Calculated properties

Formula & Symmetry & System & Functional & Result & experiment \\
\hline
wurtzite ZnO & P63mc & -1.5% biaxial strain in the (11-20) plane & PET-OMAD-S (machine-learned potential) & volume 11.7 A^3/atom & unstrained ZnO (P63mc): volume 11.90 Å³/atom (293 K, diffraction) \\
monoclinic SnZn$_{3}$Se$_{2}$Te$_{2}$ & Pm, no. 6 & - & LDA & density of electronic states g(E) within roughly 0.2 eV on either side of the Fermi level 0.283 states/eV per atom & - \\